Formula & Space group & System & Theory & Remark & Result & experiment \\
\hline
Li2ClBr & P4/mmm & (110) surface, 21.4 Å film & HSE06@PBE & - & electron affinity 1.25 eV & - \\
cadmium selenide (CdSe) & - & thin (10-10)-oriented layer, roughly 15 angstroms thick & DFT (PBEsol) & - & calculated VBM–CBM gap 1.00 eV & - \\
hexagonal indium nitride & - & - & RPBE & doubtful: it includes the strain energy of another functional's geometry & heat of formation 0.21 eV/atom & formation enthalpy = -4.6 kcal/mol (wurtzite, 298 K) \\
CrB-type ThIr & - & Ga-on-Ir substitution, 1 out of 12 & DFT (PBEsol) & - & substitution energy E_sub 0.94 eV & - \\
SnGeSiN4 & Pm & Ga substituting for Sn (site 1 of 2), 1 in 4 & PBEsol+D3(BJ) & doubtful & total spin magnetic moment of the cell 0.169 μ_B; highest spin magnetic moment among all atomic sites 0.058 μ_B & - \\
Ti5NbN6(100) surface & C2/m, no. 12 & t_film = 4.5 Å & DFT (PBEsol) & - & surface energy γ 2.99 J/m^2 & - \\
W3MoS8 & Pmm2 & - & DFT-LDA & - & calculated maximum gap around the Fermi energy 0.732 eV; calculated HOMO-LUMO gap 0.732 eV & Mo0.25W0.75S2 (alloy, P63/mmc): optical gap = 1.9 eV (1 layer, reflectance contrast at room temperature) \\
lutetium disilicide (LuSi2) & P6/mmm, no. 191 & neutral Si vacancy defect, 36-site supercell & DFT (PBE) & - & mean outward NN displacement Δr around the defect -0.748 Å; greatest distance moved by any host atom 0.748 Å & - \\
Hf4Zr2Se11S & - & nanosheet & DFT (PBEsol) & - & heat of formation -1.34 eV/atom & - \\
Cs2Ni3Se4 & Fmmm, no. 69 & neutral Ni vacancy defect (site 2 of 2), 36-site supercell & hybrid DFT (HSE06) & doubtful & total spin magnetic moment of the cell 2 μ_B & - \\
Ir2Co3 & Immm & (001) surface, 19.4 Å film & DFT-LDA & doubtful: it includes the strain energy of another functional's geometry & surface energy γ 3.84 J/m^2 & - \\
ordered MnZr0.5Ti0.5O3 & R3, no. 146 & neutral O interstitial, 40 atoms per supercell, pure elements as reference & DFT (PBEsol) & - & defect formation energy -0.32 eV & - \\